Computed values

CaGe₂ [I4/mmm] | DFT-PBE | V/N 25.6 Å³/atom
rutile SnO₂ [P4₂/mnm], -3% equibiaxial strain in (001) | rigid-ion Morse (force field) | V/N 11.5 Å³/atom [expt.: unstrained SnO2 (P42/mnm): volume = 11.91 Å³/atom (diffraction)]
chalcopyrite LiGaTe₂, under 1 GPa | optB88-vdW | harmonic mean of the directional hole effective masses 0.314 m_0
Nb2CSn MAX phase [P63/mmc] | DFT-PBE (remark: doubtful: it includes the strain energy of another functional's geometry) | formation enthalpy -0.50 eV/atom